DFT-r2SCAN gives CaCoCrWSe6 [P-1] a volume of 23 Å³/atom.
DFT-r2SCAN gives V4MoS8 [Cm] a volume of 17 Å³/atom.
DFT-r2SCAN predicts that Pa2Ti2Sn4O13 [P1] has a volume of 16 Å³/atom.
r2SCAN+rVV10 gives HfZrSnO5 [P2_1/c] a volume of 13 Å³/atom.
r2SCAN+U gives Ni3ZrO5 [Pmma] a volume of 11 Å³/atom.
DFT-r2SCAN predicts that MgAuAl2 [Cmcm] has a volume of 18 Å³/atom.
DFT-r2SCAN gives Fe2Co3 [R-3m] a volume of 11 Å³/atom.
r2SCAN+rVV10 predicts that Sn(OH)Br [P-421c] (no spin) has a volume of 19 Å³/atom.
DFT-r2SCAN gives CaNiAu5As3 [Pm] a volume of 19 Å³/atom.
DFT-r2SCAN gives Ti3Ni5B2 [P4/mbm] a volume of 11 Å³/atom.
DFT-r2SCAN predicts that Ag2Zn2O5 [P42mc] has a volume of 14 Å³/atom.
DFT-r2SCAN gives Cd4BeO5 [I4_1/amd] a volume of 12 Å³/atom.
DFT-r2SCAN predicts that AuGeN [P21/m] has a volume of 15 Å³/atom.
r2SCAN+rVV10 gives Rh2RuTe6 [Cm] a volume of 24 Å³/atom.
DFT-r2SCAN gives Sr2YF7 [P1] a volume of 14 Å³/atom.
r2SCAN+rVV10 gives Ag(BF4)F [P4/n] a volume of 12 Å³/atom. When it is measured, the volume is 12.86 Å³/atom (diffraction).